According to r²SCAN, HfBeGe (#194) has a calculated band gap of 0.00 eV.
Experimentally, SrO2 (I4/mmm) has a volume of 13.76 Å³/atom (diffraction). At the r²SCAN level, strontium peroxide (#15) shows a volume of 14.6 Å³ per atom.